Calculated properties

Q: What does r²SCAN give for the Sn_Si defect in orthorhombic NiSi (nickel monosilicide) (Pmmn) (1/16 substitution)?
A: The lattice constant a is 3.157 Å, the b is 3.157 Å, the c-axis length is 4.695 Å, the average bond length at the dopant site (6 nearest neighbors) is 2.498 Å and the relative change in volume per atom is 3.487 %.

Task: estimate the r²SCAN result for rhombohedral Ti3Ni4 (R-3).
Answer: lattice constant a 11.16 Å and c-axis length 5.005 Å
Experiment gives it a = 11.177, c = 5.058 Å (293 K, diffraction).

Q: What does PBEsol give for a sheet of CaMgP2Se6?
A: The lattice constant a is 6.533 Å and the z_max − z_min of the atomic positions is 3.529 Å.

Q: What does r²SCAN give for the W_Ge defect in hexagonal Hf5Ge3 (P6_3/mcm) (1/12 substitution)?
A: The lattice constant a is 7.968 Å, the c-axis length is 5.572 Å, the average bond length at the dopant site (11 nearest neighbors) is 2.881 Å and the relative change in volume per atom is 0.970 %.

Q: What does r²SCAN give for Al substituting for Pt in Ca2Pt3Sn (R-3m) (1 in 12)?
A: The lattice constant a is 5.632 Å, the c-axis length is 13.17 Å, the average bond length at the dopant site (12 nearest neighbors) is 3.001 Å and the relative change in volume per atom is 0.445 %.

Q: What does r²SCAN give for monoclinic Ga3AlAs2Sb2 (Pm)?
A: The lattice constant a is 7.232 Å, the b is 4.178 Å and the c-axis length is 7.244 Å.

Q: What does r²SCAN give for ω-tantalum metal (P6/mmm)?
A: The lattice constant a is 4.856 Å, the c-axis length is 2.712 Å, the volumetric mass density is 16.28 g/cc, the mean nearest-neighbour (NN) spacing is 2.712 Å and the average bond length from Ta to its 11 closest atoms is 2.984 Å.
Experiment gives Ta (cubic, Im-3m) a density of 16.6 g/cm³.

Q: What does r²SCAN give for rhombohedral NiAgAl3 (R3m)?
A: The lattice constant a is 2.830 Å, the c-axis length is 32.22 Å, the volumetric mass density is 5.518 g/cc, the mean nearest-neighbour (NN) spacing is 2.616 Å and the minimum nearest-neighbour distance is 2.394 Å.

Task: estimate the HSE06 result for the Co_Hf defect in tetragonal hafnia (x_Co = 6.25%).
Answer: lattice constant a 3.573 Å, c-axis length 5.236 Å, average bond length at the dopant site (4 nearest neighbors) 1.802 Å and relative change in volume per atom 0.806 %

Q: What does PBEsol give for orthorhombic Co5Cu3 (Fmm2)?
A: The lattice constant a is 4.931 Å, the b is 8.135 Å and the c-axis length is 8.583 Å.

Q: What does r²SCAN give for orthorhombic Ga7P4As3 (Imm2)?
A: The lattice constant a is 3.919 Å, the b is 27.45 Å and the c-axis length is 5.538 Å.

Task: estimate the r²SCAN result for the Li_Al defect in C54 RuAl2 (1/16 substitution).
Answer: lattice constant a 4.662 Å, b 7.945 Å, c-axis length 8.863 Å, average bond length at the dopant site (10 nearest neighbors) 2.632 Å and relative change in volume per atom -0.477 %

Q: What does r2SCAN+D3(BJ) give for the Ti_Bi defect (next to 3 S and 3 Te) in rhombohedral Bi2S2Te (R3m) (1/14 substitution)?
A: The lattice constant a is 4.139 Å, the c-axis length is 28.83 Å, the average bond length at the dopant site (6 nearest neighbors) is 2.679 Å and the relative change in volume per atom is -0.896 %.

Task: estimate the r²SCAN result for the Ge_As defect (next to 3 Au and 6 Ca) in trigonal CaAuAs (P31m) (1/9 substitution).
Answer: lattice constant a 7.201 Å, c-axis length 4.239 Å, average bond length at the dopant site (9 nearest neighbors) 2.891 Å and relative change in volume per atom 0.172 %

Q: What does r²SCAN give for cubic Ca3GaN (Pm-3m)?
A: The lattice constant a is 4.852 Å.

Task: estimate the r²SCAN result for triclinic Cd3Hg3S5Se (P1).
Answer: lattice constant a 4.208 Å, b 8.410 Å and c-axis length 9.387 Å